Computed values

- LiSrAuBiAs [P4/nmm]: DFT-PBE heat of formation -0.68 eV per atom
- niobium nickel tin silicide (Nb4NiSn2Si) [I4/mcm]: DFT (r2SCAN) (remark: the magnetic order is undecided) net spin moment 0.04 μB per atom
- Ta2AlC MAX phase [P6_3/mmc]: r2SCAN+rVV10 volume per atom 14.2 Å³ per atom
- KSbBr4 [Pnna]: r2SCAN+rVV10 heat of formation -1.11 eV per atom
- La3GaBr3 [Pm-3m]: linear response in PBEsol EPC constant λ 0.14
- NaAlF4 (sodium tetrafluoroaluminate) [I4_1/a]: a learned potential, harmonic, on a structure that the potential relaxed and DFT didn't lowest zone-center optical phonon frequency (MLIP, imaginary shown as negative) 73 cm⁻¹, highest zone-centre mode wavenumber from an ML force field neglecting LO/TO splitting 796 cm⁻¹, phonon ω_min over cell-doubling q (ML potential, < 0 if imaginary) 60 cm⁻¹, frequency of the most unstable phonon mode with a machine-learned interatomic potential (negative, or 0 if all modes are stable) 0 cm⁻¹, highest phonon wavenumber calculated with a machine-learning force field 854 cm⁻¹, average vibrational frequency calculated with a machine-learned force field 336 cm⁻¹
- BiSI (bismuth sulfoiodide) [P3m1]: r2SCAN+rVV10 with independent particles and r2SCAN+rVV10's gap high-frequency dielectric constant ε∞ in the independent-particle approximation 9.61, spread in the absorption edge across light polarizations 0.00 eV
- Sn3F8 (tritin octafluoride) [P2_1/c]: r2SCAN+rVV10 (remark: with a line 99% as strong at 252 cm⁻¹) position of the strongest Raman peak between 120 and 400 cm⁻¹ 216 cm⁻¹
- Na2BeI4 [Fd-3m]: r2SCAN+rVV10 mass density 4.12 g cm⁻³, decomposition energy (negative if stable) 58 meV per atom, cohesive energy 2.77 eV per atom
- SrMgSbH [P3m1]: hybrid DFT (HSE06) net spin moment 0.00 μB per atom
- potassium barium bismuth oxide (KBa4Bi3O) [I4/mcm]: r2SCAN+rVV10 volume per atom 37.5 Å³ per atom [expt.: volume = 37.22 Å³/atom (293 K, diffraction)]
- scandium iron silicide (Sc2Fe3Si5) [P4/mnc]: DFT (r2SCAN) energy width of the hyperbolic regime 0.00 eV, chroma √(a*² + b*²) 1, CIELAB lightness 74, CIELAB a* 1, colour coordinate b* 0.00, minimum ħω_p over polarizations 1.09 eV
- lutetium yttrium germanide (Lu3Y2Ge3) [Cmcm]: r2SCAN, from the Fermi surface average plasma frequency ωp 1.91 eV
- SnS2O6F2 [P2_1/c]: r2SCAN+rVV10 (remark: without LO-TO splitting) ω_max(Γ) 1332 cm⁻¹
- Pb6Sn intermetallic [R-3m]: r2SCAN+rVV10 net spin moment 0.00 μB per atom
- radium platinum oxide (RaPt2O4) [P-1]: DFT (r2SCAN) volume per atom 15.1 Å³ per atom
- cadmium indium bromide (CdIn4Br6) [R32]: r2SCAN+rVV10 net spin moment 0.00 μB per atom
- lanthanum nickel germanide (La3Ni2Ge3) [R-3m]: DFT (r2SCAN) heat of formation -0.73 eV per atom
- sodium strontium tin phosphide (NaSrSn2P2) [P4mm]: r2SCAN+rVV10 solar absorptance αs (flat surface) 57 %, quasi-static Q_LSPR (−ε1/ε2) at 633 nm 0.00, reflectance R at λ = 633 nm 37 %, luminous transmittance in daylight (10 nm film) 46 %, difference in reflectivity between polarization directions at a wavelength of 633 nm 18 points, ratio of the two largest principal plasma energies (smaller/larger) 1
- lithium beryllium oxide (Li2Be2O3) [C2/m]: DFT (r2SCAN) heat of formation -2.53 eV per atom
- Ru2GaAl2 intermetallic [I4mm]: DFT (r2SCAN) resistivity ρ at 300 K 10.8 μΩ·cm
- strontium iron phosphide (SrFe2P2) [I4/mmm]: r2SCAN+rVV10 mass density 4.98 g cm⁻³, decomposition energy (negative if stable) -83 meV per atom, cohesive energy 4.57 eV per atom, density of states at the Fermi energy 0.14 per eV per atom
- thallium silver magnesium chloride (TlAgMgCl6) [P312]: hybrid DFT (HSE06) theoretical band gap 2.13 eV
- gadolinium zirconium hydride (GdZrH4) [P4/mmm]: DFT (r2SCAN) volume per atom 10.6 Å³ per atom